Experimentally, TiO2 (Pbcn) has a band gap of 3.18 eV (powder, nanostructure, valence-loss EELS and UV-VIS diffuse reflectance).
Q: What does r²SCAN give for Lu substituting for Ti in TiO2-II (space group Pbcn) (1 in 16) (remark: doubtful: the moment doesn't fit the electron count, so bands are partly filled on this k-mesh)?
A: The calculated largest gap near E_F is 3.028 eV and the calculated energy gap between occupied and unoccupied states is 0.000 eV.

Task: estimate the LDA result for the (010) face of Bi₂AgS₃Cl (space group #11) (4.0 Å thick) (remark: doubtful: it includes the strain energy of another functional's geometry).
Answer: E_surf 0.52 J m-2

Q: What does HISS give for the (110) surface of YScIrNi (space group F-43m) (11.6 Å film)?
A: The density of states within about 0.2 eV of the Fermi energy is 0.457 states/eV per atom.

Task: estimate the r²SCAN result for Sn replacing Ga (Sn_{Ga}) in Ga₂Ag₂Ca (space group #139) (substitution level 1/18).
Answer: a-axis lattice constant 4.426 Å, unit-cell edge length c 10.58 Å, doped-site bond distance d_avg, averaged over the 5 nearest neighbours 2.739 Å and lattice volume change on a per-atom basis 1.121 %

Q: What does MS-B86bl give for the (11-20) face of Al₂Ni₃PdHf₂ (space group #156) (10.2 Å thick) (remark: doubtful: it includes the strain energy of another functional's geometry)?
A: The E_surf is 2.11 J m-2.

Task: estimate the HISS result for the (110) face of CoRh₄ (space group #87) (4.2 Å thick).
Answer: calculated E_gap 0.00 eV

Task: estimate the BLYP result for the (110) surface of Nb2VMo (space group Fm-3m) (11.2 Å film) (remark: doubtful: it includes the strain energy of another functional's geometry).
Answer: E_surf 1.88 J m-2

Q: What does LDA give for the (101) surface of Au2In (space group I4/mcm) (6.8 Å film)?
A: The density of states within about 0.2 eV of the Fermi energy is 0.255 states/eV per atom.

Task: estimate the HSEsol result for the (11-20) surface of La2AuZnSi2 (space group P-6m2) (4.3 Å film).
Answer: density of states within about 0.2 eV of the Fermi energy 0.718 states/eV per atom

Task: estimate the HSE06 result for the (001) face of GaInCa₃ (space group #63) (10.5 Å thick) (remark: doubtful: it includes the strain energy of another functional's geometry).
Answer: E_surf 0.62 J m-2

Q: What does MACE-MPA-0 (machine-learned potential) give for Co₄Zr₃Si₄ (space group #71)?
A: The Debye temperature from elastic wave velocities is 563.1 K.

Task: estimate the PBEsol result for the (11-20) face of NiCoRhIr (space group #160) (5.3 Å thick).
Answer: vacuum work function 4.88 eV

Task: estimate the r2SCAN+rVV10 result for the (110) face of WAs (space group #109) (4.7 Å thick).
Answer: density of states within about 0.2 eV of the Fermi energy 0.405 states/eV per atom

Task: estimate the r²SCAN result for the (001) surface of ScIrAl2 (space group Cmcm) (14.0 Å film).
Answer: calculated E_gap 0.00 eV

Task: estimate the HSE06 result for Lu₂Si₂O₇ (space group #11).
Answer: a-axis lattice constant 5.021 Å, cell length b 7.928 Å and unit-cell edge length c 7.279 Å

Task: estimate the LDA result for Pt₄Sc₂YLa (space group #123) (remark: doubtful: it includes the strain energy of another functional's geometry).
Answer: YScPt₂–LaScPt₂ mixing energy (P4/mmm endmembers as reference) 19.00 meV per atom